r²SCAN+rVV10 gives a (111)-oriented surface of tetragonal In₂SbTe [P4/mmm, tetragonal] a surface energy σ of 0.52 J/m².
DFT (r2SCAN) gives orthorhombic LaAl [Cmcm, orthorhombic] a spectral width of the hyperbolic region of 0.00 eV, a chroma in the L*a*b* color space of 1, a CIE 1976 lightness (L*) of 83, a redness (a*) of 0.00, a b* of -1 and a minimum plasma energy over polarizations of 2.04 eV.
DFT (r2SCAN) gives BaSrGdBiO6 [P-1] (remark: without scattering by spins) a lattice thermal conductivity along the a axis at 300 K from the Boltzmann transport equation with r2SCAN of 2.01 W/(m K), a b-axis κl at T = 300 K obtained by solving the BTE with the r²SCAN functional of 2.01 W/(m K), a κL along c at 300 K (r2SCAN-BTE) of 1.94 W/(m K), an isotopically pure average lattice thermal conductivity at 300 K (r2SCAN, BTE) of 1.99 W/(m K) and a largest principal value of the r2SCAN BTE lattice thermal conductivity tensor at 300 K of 2.14 W/(m K).
hybrid DFT (HSE06) predicts that orthorhombic LiMgAlMo₃O₁₂ [Pna2₁, orthorhombic] has a magnetic moment per atom of 0.00 μB per atom.
r²SCAN+DMFT at 600 K predicts that infinite-layer NdNiO₂ has a resistivity change with the assumed scattering rate scaled by 0.1 of 88 %.
DFT (PBEsol) gives a (110)-oriented surface of orthorhombic Mg₃NiRh₂ [Cmmm, orthorhombic] (non-spin-polarized) a work function φ of 3.96 eV.
hybrid DFT (HSE06) predicts that tetragonal GeSi₃ [P4̄m2, tetragonal] has a ΔHf of 0.01 eV atom⁻¹.
r²SCAN+U predicts that triclinic Cr₇(PO₄)₆ [P1̄, triclinic] has a magnetic moment per atom of 0.00 μB per atom.
DFT (r2SCAN) gives BaAl4O7 [C2/c] a κ-weighted median phonon MFP (r2SCAN, BTE, 300 K) of 44.6 nm, an isotopically pure average lattice thermal conductivity at 300 K (r2SCAN, BTE) of 7.06 W/(m K) and a four-phonon scattering fraction for heat-carrying modes at 300 K from the Boltzmann transport equation with r2SCAN of 5.7 %.
Boltzmann equation in the hybrid HSE06 gives trigonal Ge₅Te₆ [P3̄1c, trigonal] (temperature: 300) (remark: k-mesh untested) an average lattice thermal conductivity at 300 K (HSE06) of 0.509 W/(m K), a HSE06-BTE phonon thermal conductivity at 300 K, minimised over all directions of 0.46 W/(m K) and a κL,max/κL,min at 300 K (HSE06, BTE) of 1.15.
DFT (r2SCAN) predicts that rhombohedral CaHf(BO₃)₂ [R3̄, rhombohedral] has a mean atomic volume of 11.2 A^3/atom.
Boltzmann equation in PET-OMat, on a structure that the potential relaxed and DFT didn't predicts that Ba3P2O8 [R-3m] (temperature: 300) has a ratio of coherences' conductivity κC to total lattice thermal conductivity at 300 K (Boltzmann equation, machine-learned force field) of 19.53 %, a relative contribution of four-phonon processes to the scattering of heat-carrying modes at 300 K, from the Boltzmann transport equation with a machine-learned potential of 17.1 %, a thermal-conductivity-weighted median phonon mean free path at 300 K from the BTE with a machine-learning interatomic potential of 6.5 nm, a 300 K lattice thermal conductivity (LTC) along a from the Peierls–Boltzmann equation using a machine-learned potential of 1.24 W/(m K), a lattice contribution to the thermal conductivity along b at 300 K (Boltzmann transport, ML interatomic potential) of 1.24 W/(m K) and a MLIP-based BTE lattice thermal conductivity along c at 300 K of 1.64 W/(m K).
G₀W₀@r²SCAN predicts that tetragonal BeSiP₂ [I4̄2d, tetragonal] has a G0W0 Fermi surface complexity factor for electrons of 3.9, a G0W0 electron effective mass along the lightest direction of 0.33 m₀, a G0W0 electron effective mass along the heaviest direction of 0.38 m₀, an assured electron Fermi-surface complexity factor Nv*K* at the G₀W₀ level of 1.3 and an assured electron density-of-states effective mass (G0W0) of 0.42 m₀.
DFT (r2SCAN) gives hexagonal ScFe₃Si₂ [P6/mmm, hexagonal] a magnetic moment per atom of 0.00 μB per atom.
r²SCAN+D4 gives hexagonal W₇MoSe₁₆ [P6̄m2, hexagonal] a ΔHf of -0.64 eV atom⁻¹.
DFT (r2SCAN) predicts that BaSb2O6 [P-31m] has a shear modulus μ of 44 GPa and a Young's modulus of 114 GPa.
Meep, on r²SCAN predicts that hexagonal ScHfSn [P6₃/mmc, hexagonal] has a wire-grid polarizer extinction ratio at 248 nm of 33.7 dB and a wire-grid transmittance T at λ = 248 nm of 45 %.
DFT (r2SCAN) predicts that Heusler Ni₂MnIn has a magnetic moment per atom of 1.22 μB per atom. When Ni2MnIn (Fm-3m) is measured, the saturation moment per atom is 1.1 μB (powder, ground-state spontaneous magnetisation).
DFT (r2SCAN) gives orthorhombic SrV₂O₅ [Pmmn, orthorhombic] a magnetic moment per atom of 0.00 μB per atom.
DFT (r2SCAN) gives a (010)-oriented surface of orthorhombic Cu₂SiS₃ [Cmc2₁, orthorhombic] a surface energy σ of 0.40 J/m².
DFT (r2SCAN) predicts that Sm2Sn2O7 [Fd-3m] (remark: 4f levels left out) has a calculated energy gap of 3.59 eV.
derived from AMSET without the carriers' screening of phonons (r²SCAN's bands fitted to HSE06's, with spin-orbit coupling), and from the phonons' Boltzmann equation (r²SCAN) predicts that rhombohedral In₃GaO₆ [R3, rhombohedral] (temperature: 900, bands: hse06, carriers: electrons, doping: 19) has an n-type zT_max at 900 K with κ_lat extrapolated from 300 K of 0.067.
r²SCAN+rVV10 predicts that monoclinic CsV₃O₈ [P2₁/m, monoclinic] has a density ρ of 4.03 g/cm3, an E_compound − E_competing phases of -21 meV atom⁻¹ and a cohesive energy per atom of 5.78 eV atom⁻¹.
hybrid DFT (HSE06) predicts that orthorhombic CuCdVO₄ [Cmcm, orthorhombic] has a HSE06 maximum zone-center phonon frequency without the non-analytical term correction of 875 cm^-1, a maximum IR mode intensity calculated with HSE06 of 1618 km/mol per formula unit, a total IR intensity per unit volume (HSE06) of 59.23 km/mol per Å³ and a HSE06 intensity of the strongest IR band as a share of the total IR intensity of 31 %.